compound; space group; system; functional; remark; result; measured
Sr2TeSeO6; Pm; -; DFT (PBEsol); -; average volume per atom 15.7 Å^3/atom; -
TiCrNb2N4; P3m1; at 2.5 GPa; DFT (PBEsol); -; average volume per atom 9.7 Å^3/atom; -
Nb2Mo2CN3; P2/m; +2% uniaxial strain along [010], other dimensions held; DFT (PBE); -; "near-Fermi-level density of states (DOS, window half-width ≈ 0.2 eV) 0.281 states/eV per atom; strain energy 7.302 meV per atom; uniaxial tensile stress (negative in compression) 11.27 GPa"; -
ordered Ga0.8Al0.2N; I-4m2; -0.75% (100) biaxial strain; SevenNet-l3i5 (machine-learned potential); -; average volume per atom 11.4 Å^3/atom; -
Mn2BiScO6; R3; +3.6% uniaxial strain parallel to [0001]; DFT (PBE); -; largest single-site spin moment (m_max) 3.537 Bohr magnetons; -
wurtzite CuI; -; +1% uniaxial strain parallel to [0001]; DFT (PBE); -; lowest optical-branch frequency at the BZ center (negative for an imaginary mode) 41.75 cm⁻¹; -
NbLiO3; R3m; -; DFT (PBE); -; "lowest optical-branch frequency at the BZ center (negative for an imaginary mode) 153.7 cm⁻¹; average ε∞ 4.766"; NbLiO3 (R3c): electronic permittivity 4.5 (single crystal, at 1060 nm, square of refractive index at 1.06 um)
In2Ni3Sb2; C2/m; -; DFT-LDA; -; near-Fermi-level density of states (DOS, window half-width ≈ 0.2 eV) 0.496 states/eV per atom; -
Cd2SSe; P3m1; on the lattice of Hg2SSe; DFT-LDA; -; bulk modulus 55 GPa; -
beta-LiAl; Fd-3m; +2% uniaxial strain along [001]; PET-OMAD-S (machine-learned potential); -; lowest optical-branch frequency at the BZ center (negative for an imaginary mode) 258.3 cm⁻¹; -
CuLaOSe; P4/nmm; +2% (001) biaxial strain; revPBE; -; calculated lowest direct band-gap energy E_dir 1.698 eV; unstrained CuLaOSe (P4/nmm): band gap 2.8 eV (direct)
rocksalt ZrN; -; -; LDA+SOC; -; "near-Fermi-level density of states (DOS, window half-width ≈ 0.2 eV) 0.330 states/eV per atom; average Fermi velocity 10.23 10⁵ m/s"; -
GeBiSbSe4; I-4m2; -; DFT (PBEsol); -; average volume per atom 26.0 Å^3/atom; -
Ti2SnPb3O9; P4mm; -; HSE06 hybrid DFT; -; calculated lowest direct band-gap energy E_dir 3.486 eV; -
GeS; -; freestanding sheet, using the GeSe cell parameters; WC; -; electron effective mass m* 0.31 m0; -
Sn5SiGe6; P31m; sheared by +3% between the [1-100] and [11-20] axes; HSE06 hybrid DFT; doubtful: the step to a band edge, which was taken from another method's bands, may not hold here; calculated band gap Eg 0.00 eV; -
OsV6Ge; Pm-3; +3% uniaxial strain parallel to [110]; DFT (PBE); -; "calculated density 8.576 g cm⁻³; mean nearest-neighbor separation 2.435 Å; min. Ge–1NN distance 2.663 Å; maximum distance from Ge to its first-shell neighbors 2.735 Å; average transverse strain -0.896 %"; -
SnPbBa2O6; P4/mmm; -; DFT (PBE); -; E_form -1.91 eV/atom; -
body-centered tetragonal In; -; -; r2SCAN meta-GGA; -; average volume per atom 26.3 Å^3/atom; volume 26.14 Å³/atom (diffraction)
ordered Sn0.25Si0.75C; Cm; -; PET-MAD-S 1.6 (machine-learned potential); without LO-TO splitting; highest phonon wavenumber at q = 0 (without LO–TO splitting) 843 cm⁻¹; -
CsSr2AsI2; P-6m2; -; DFT (PBEsol); -; average volume per atom 39.5 Å^3/atom; -
BiSbTe3; -; freestanding sheet; DFT (PBEsol); -; IP 5.28 eV; -
Mg2AsCl; R3m; -; DFT (PBE); -; "cell parameter a 4.384 Å; lattice parameter c 19.73 Å; calculated density 2.412 g cm⁻³; mean nearest-neighbor separation 2.550 Å; min. As–1NN distance 2.476 Å; maximum distance from As to its first-shell neighbors 2.546 Å"; -
NbNiO2S2; Pm; at 8 gigapascals; PET-OMat-S (machine-learned potential); -; average volume per atom 13.8 Å^3/atom; -
FePtPd2; Fm-3m; -; DFT (PBEsol); -; "near-Fermi-level density of states (DOS, window half-width ≈ 0.2 eV) 0.839 states/eV per atom; average Fermi velocity 2.967 10⁵ m/s; degree of spin polarisation around EF -20.63 %; largest single-site spin moment (m_max) 3.215 Bohr magnetons"; -
Ta2FeRbO7; Pmc21; -; PBE+U; -; average volume per atom 13.8 Å^3/atom; -
Au3AgO8; Amm2; -; AM05; doubtful: it includes the strain energy of another functional's geometry; E_form 0.26 eV/atom; -
CdPb5Te6; C2/m; -; LAK; -; calculated band gap Eg 0.54 eV; -
alpha-GeTe; -; -; r2SCAN meta-GGA; -; average volume per atom 28.0 Å^3/atom; GeTe (Fm-3m): volume 27.27 Å³/atom (diffraction)
FeLaO3; P-3m1; -; AM05; -; net magnetic moment μ 1.00 Bohr magnetons per atom; FeLaO3 (orthorhombic perovskite, Pnma): saturation moment per atom 0.0088 μB (single crystal, in a saturating field, weak ferromagnetic moment of canted antiferromagnet, bulk)
FeLaS3; Pm-3m; -; DFT (PBE); -; "cell parameter a 4.588 Å; calculated density 5.001 g cm⁻³; mean nearest-neighbor separation 2.484 Å"; -
Sn2C3Si3; P3m1; -; DFT-LDA; -; calculated band gap Eg 0.00 eV; -